{"formula": "Th₃N₄", "sg": "R-3m", "xc": "OFR2", "unit cell dimension a [angstrom]": 3.857, "c lattice constant [angstrom]": 27.120, "experiment": "a = 3.87, c = 27.39 Å (hexagonal)"}
{"formula": "B2 HfRu", "xc": "OFR2", "unit cell dimension a [angstrom]": 3.213, "experiment": "a = 3.233 Å (diffraction)"}
{"formula": "orthorhombic FeSe₂", "xc": "DFT (PBEsol)", "unit cell dimension a [angstrom]": 4.722, "lattice constant b [angstrom]": 5.689, "c lattice constant [angstrom]": 3.546, "experiment": "a = 4.789, b = 5.777, c = 3.579 Å (148 K, diffraction, on the paper's own axes)"}
{"formula": "nine-layer rhombohedral BaRuO₃", "xc": "vdW-DF3-opt2", "unit cell dimension a [angstrom]": 5.725, "c lattice constant [angstrom]": 21.608, "experiment": "a = 5.747, c = 21.602 Å (9R)"}